In2Sc9Zr in P4/mmm, tetragonal by AM05 → density of states within about 0.4 eV of the Fermi level 1.386 states/eV per atom
CaGaGeRh2(100) in P4/nmm, tetragonal, 4.1 Å thin film by PBEsol → density of states within about 0.2 eV of the Fermi level 0.517 states/eV per atom
CoIr6Ru5(001) in Immm, orthorhombic, 5.7 Å thin film by r²SCAN+rVV10 (remark: doubtful) → magnetic moment 0.30 μB per atom
Fe9AlGa2 in P-3m1 by r²SCAN+rVV10 → volume 12.0 Å³ per atom
Ca4In3Mg in R-3m, rhombohedral by vdW-DF-cx → density of states within about 0.4 eV of the Fermi level 0.505 states/eV per atom
Cr3N6NbTi2 in P3m1, trigonal, neutral N vacancy (site 3 of 6), 48-atom supercell, elemental reference states by PET-OMat-S (machine-learned potential) → formation energy 1.69 eV
B2 AlGd(110) in Pm-3m, cubic, 5.1 Å thin film by rMS-RPBEl → density of states within about 0.2 eV of the Fermi level 0.812 states/eV per atom, spin polarisation near the Fermi level 23.43 %, largest spin moment on one atom 7.064 μB
In2S5Zn2 in R3m, rhombohedral, Ag substituting for Zn (site 1 of 2), substituted fraction x = 1/8 by r²SCAN+D3(BJ) (remark: doubtful: the moment doesn't fit the electron count, so bands are partly filled on this k-mesh) → net spin moment of the cell 0.555 μB, largest spin moment on one atom 0.173 μB
CuSc2Se in P2_1/m, monoclinic by r²SCAN+SOC → density of states within about 0.4 eV of the Fermi level 0.647 states/eV per atom
Cd2GaLiS2Se2 in Fmm2, orthorhombic by MACE-MPA-0 (machine-learned potential) → formation energy -0.80 eV per atom
As2Ga3Sb in P-4m2, tetragonal, neutral As-on-Sb antisite defect, 24-atom supercell, elemental reference states by r2SCAN → formation energy -0.54 eV
La5InAl4 in P4/mmm, Zn substituting for Al (site 2 of 2), 1 in 16 by r2SCAN → lattice constant a 3.858 Å, lattice constant c 18.94 Å, mean distance from the doped site to its 8 nearest neighbours 3.275 Å, change in volume per atom -0.600 %
Fe3Pt6Mn2Ni in C2/m by HSE06 (remark: not the ground state; doubtful: the cell isn't fully relaxed) → magnetic moment 1.84 μB per atom
GeNbNi(100) in Pnma, orthorhombic, 9.4 Å thin film by r2SCAN → work function 4.79 eV
GaInSSe in Cm, monoclinic, isolated sheet, 1L by r²SCAN+D4 (remark: doubtful) → ionization energy 5.72 eV
I3Ru in P6_3/mcm, hexagonal, neutral I self-interstitial, supercell of 24 atoms by LDA (remark: doubtful: the cells may differ in a second way, such as a distortion that only some of them made, so their differences needn't come from the stated change) → density of states within about 0.4 eV of the Fermi level 0.608 states/eV per atom
WZ InP by PBEsol → computed widest gap near the Fermi level 0.636 eV, computed gap between filled and empty levels 0.636 eV; vs measured: InP (P63mc): band gap = 1.42 eV (nanostructure, 300 K, photoluminescence)
Ti2Pd3 in Cmcm, (100) surface, 21.1 Å film by HSE06 → density of states within about 0.2 eV of the Fermi level 0.657 states/eV per atom
MoReS4 in C2/m by rev-vdW-DF2 → computed band gap 0.00 eV
FePt4PdP in P4/mmm, neutral O interstitial, 28-atom cell, from the pure elements by r2SCAN (remark: not the ground state) → formation energy 1.51 eV
BaIrRhB2 in I-4m2, (100) surface, 5.8 Å film by HSE12s → work function 3.81 eV
Ag5Cu2 in C2/m, monoclinic by PBEsol (remark: doubtful: the k-mesh, or the interpolation on it, may be too coarse) → lattice constant a 4.851 Å, lattice constant b 2.813 Å
BaRh2B2 in I4/mmm, (101) surface, 3.7 Å film by rev-vdW-DF2 (remark: doubtful: it includes the strain energy of another functional's geometry) → surface energy 1.56 J/m²
BaCaGa2Zn2 in P-3m1, trigonal, Al substituting for Ga, substituted fraction x = 1/8 by HSE06 → density of states within about 0.4 eV of the Fermi level 0.399 states/eV per atom
Al5GaP6 in R3, rhombohedral, neutral Al vacancy (site 2 of 3), supercell of 48 atoms by B1WC → computed widest gap near the Fermi level 1.415 eV, computed gap between filled and empty levels 0.949 eV, net spin moment of the cell 3 μB, largest spin moment on one atom 0.259 μB
TaTi3W4 in Cmm2, orthorhombic by MACE-MPA-0 (machine-learned potential) → volume 16.4 Å³ per atom
FrO2Y(11-20) in P6_3/mmc, hexagonal, 3.5 Å thin film by r²SCAN+D3(BJ) → ionization energy 4.01 eV
In2ZnZr3(110) in P4/mmm, tetragonal, 6.5 Å thin film by HISS → work function 3.84 eV
Pb3S2Se in Cm, neutral Pb vacancy (site 4 of 6), 36-atom cell, from the pure elements by r2SCAN → formation energy 2.06 eV
BeRu4Sn7 in Cm, monoclinic, near configuration by r2SCAN → shortest distance between the two Be atoms 3.031 Å
Ge3SrZn4 in P4/mmm, tetragonal, neutral Ge vacancy (5-fold site), 32-atom supercell, elemental reference states by r2SCAN → formation energy 1.11 eV
HgS8Zn7 in Cm, monoclinic, neutral S vacancy (site 1 of 8), 32-atom supercell, elemental reference states by HSE06 (remark: doubtful: it includes the strain energy of another functional's geometry) → formation energy 3.96 eV